cubic neodymium hexaboride (No. 221)
functional: optB86b-vdW
heat of formation: -0.49 eV per atom
experiment: formation enthalpy = -327 kJ/mol (at 298 K)